Simulation summary

Experiment gives UIn3 (Pm-3m) a Debye temperature of 174 K (AuCu3 type, powder, 0 K, calorimetric, approximate, not corrected for antiferromagnetic contribution, low-temperature specific heat). With r²SCAN, we obtain for AuCu3-type UIn3 (remark: not the ground state) a Debye temperature (elastic) of 233.3 K.
Calculations on Hf2Ir2Co2InAl in #115 with PET-OMat-S (machine-learned potential) yield a B_0 of 178 GPa.
Calculations on Cs2CuIrI6 in Fm-3m with HSE03 yield a calculated E_gap of 0.56 eV.
With SOGGA11, we obtain for FrRb2VTe4 in I-42m a mean atomic volume of 59.0 Å3/atom.
Calculations on Cu2CrSiSe4 in Pmn21 (+1.2% biaxial strain in the (100) plane) with PET-OMat-S (machine-learned potential) yield an E_strain of 1.763 meV/atom and an average in-plane normal stress (+ tensile, − compressive) of 1.028 GPa.
Calculations on MgMn2Pt9 in #123 with PBEsol yield a magnetization M of 0.66 μ_B/atom.
As measured, SnNi3 (Pm-3m) has a volume of 13.03 Å³/atom (diffraction). Calculations on L12 SnNi3 in #221 with OFR2 yield a mean atomic volume of 12.4 Å3/atom.
Calculations on HfSn4S8Se2 in #12 ((001) in-plane biaxial strain of +1.5%) with r²SCAN+D3(BJ) yield a unit-cell edge length a of 23.27 Å, a lattice parameter b of 3.731 Å, a lattice parameter c of 8.546 Å, a theoretical density of 4.921 g cm⁻³, a mean distance to the closest neighbouring atom of 2.585 Å and a shortest bond length from Se to its first coordination sphere of 2.676 Å.
Calculations on Mg2HfZrRh2Ga2 in P-4m2 with GAM yield a formation energy of -0.48 eV per atom.
Calculations on Mn3STe2 in P3m1 with MS1 yield a magnetization M of 2.49 μ_B/atom.
Calculations on X2-Sc2SiO5 ((001) in-plane biaxial strain of +1.5%) with evGW0@r²SCAN yield a calculated direct gap E_g,dir of 7.484 eV.
Calculations on CoAsS3 in #12 with rev-vdW-DF2 yield a mean atomic volume of 18.2 Å3/atom.